At the DFT (PBE) level, Pd8PI (space group P-4) shows an average DOS within approximately ±0.2 eV of the Fermi level of 0.481 states/eV per atom. According to DFT (PBEsol), 4H-silicon carbide (biaxial ε∥ = -3.6%, (0001) plane) has an electron band mass of 0.34 m_0. When unstrained SiC (4H, P63mc) is measured, the electron mass is 0.36 m_e (conductivity). According to DFT (PBE), MnSeTe (space group #14) has a calculated VBM–CBM gap of 0.00 eV. At the Stillinger-Weber (force field) level, ordered Cd₀.₅Zn₀.₅S₀.₇₅Se₀.₂₅ (space group #156) shows an elastic modulus C44 of 33.77 GPa, a Poisson's ratio (Hill) of 0.280, a longitudinal sound velocity vl (polycrystalline) of 5.088 km s⁻¹, a transverse elastic wave velocity in the polycrystal of 2.811 km s⁻¹ and a Debye temperature from elastic constants of 328.1 K. According to DFT (PBEsol), ordered Sc₀.₅In₀.₅N (space group #65) (remark: doubtful) has an electron band mass of 0.55 m_0. At the GW (G0W0@PBE) level, HfSnO4 (space group Cmmm) (+1% uniaxial strain along [100]) shows a calculated VBM–CBM gap of 3.60 eV. According to PET-OMAD-S (machine-learned potential), YMg₂CSb (space group #123) (remark: without LO-TO splitting) has a highest-frequency Γ mode without LO–TO splitting of 519 1/cm. According to MACE-MPA-0 (machine-learned potential), westerveldite (iron arsenide) (biaxial ε∥ = +1.2%, (010) plane) has a V/N of 13.3 A^3/atom. Experimentally, unstrained FeAs (Pnma) has a volume of 13.81 Å³/atom (diffraction). At the DFT (PBE) level, ordered W₀.₈Mo₀.₂ (space group #12) (biaxial ε∥ = +2.4%, (100) plane) shows an average DOS within approximately ±0.2 eV of the Fermi level of 0.497 states/eV per atom, an elastic strain energy of 28.93 meV atom⁻¹ and a direction-averaged in-plane stress σip (positive for tension) of 11.60 GPa. According to PBE+SOC, a 2D sheet of ordered Cd₀.₅Zn₀.₅F₂ (remark: doubtful) has a direction-averaged hole mass mh (harmonic mean) of 2.104 m_0. According to PBE+D3(BJ), ordered Hf₀.₈Zr₀.₂Se₂ (space group #164) (biaxial ε∥ = -1.2%, (0001) plane) has a perpendicular strain ε⊥ along the (0001) normal of 0.443 %. According to rev-vdW-DF2, RuMo (space group #187) has a lowest ω_opt(Γ) (< 0 if imaginary) of 133.6 1/cm. At the MACE-MPA-0 (machine-learned potential) level, ordered Mg₀.₇₅Zn₀.₂₅O (space group #65) shows a GH of 96.08 GPa and an isotropic Young's modulus in the Voigt–Reuss–Hill (VRH) scheme of 238.6 GPa. According to SevenNet-l3i5 (machine-learned potential), eta-Hf₃N₂ (biaxial ε∥ = -2%, (0001) plane) has a V/N of 13.7 A^3/atom. According to DFT (PBE), a sheet of ZrTi3S8 has a ⟨dNN⟩ of 2.440 Å, a distance between the outermost atomic planes of 2.917 Å, a lattice constant a of 3.494 Å, a b lattice parameter of 12.06 Å and a ⟨dNN⟩ (Ti site, 6-fold coordination) of 2.442 Å. At the DFT-LDA level, GaTi₆BSb (space group #174) (P = 4 GPa) shows a V/N of 14.8 A^3/atom. According to r2SCAN meta-GGA, ordered Hg₀.₅Cd₀.₅S₀.₅Te₀.₅ (space group #156) (remark: without LO-TO splitting) has a highest-frequency Γ mode without LO–TO splitting of 255 1/cm. According to r2SCAN meta-GGA, Ga₄Sb₃Bi (space group #215) has an average DOS within approximately ±0.2 eV of the Fermi level of 0.010 states/eV per atom. At the PBE+U level, RuTaO4 (space group Cmmm) shows an average DOS within approximately ±0.2 eV of the Fermi level of 0.554 states/eV per atom, a spin polarization near EF of -49.11 % and a largest local magnetic moment (spin contribution) of 0.732 μ_B. According to DFT-LDA, MgSnSb2 (space group R3m) has a calculated VBM–CBM gap of 0.00 eV. At the HSE06 hybrid DFT level, zinc blende boron nitride shows a calculated VBM–CBM gap of 5.94 eV. Experimentally, it has a band gap of 6.5 eV (cubic, 300 K). According to DFT (PBEsol), ordered Ga₀.₅Al₀.₅N (space group #156) (biaxial ε∥ = +1.5%, (0001) plane) has a static dielectric constant ε0 of 9.9. At the DFT (PBEsol) level, PbSrGe₂O₆ (space group #123) shows an enthalpy of formation of -1.88 eV/atom. At the r2SCAN meta-GGA level, a 2D sheet of ordered Zr₀.₅Ti₀.₅SSe shows a CBM depth below vacuum of 5.48 eV.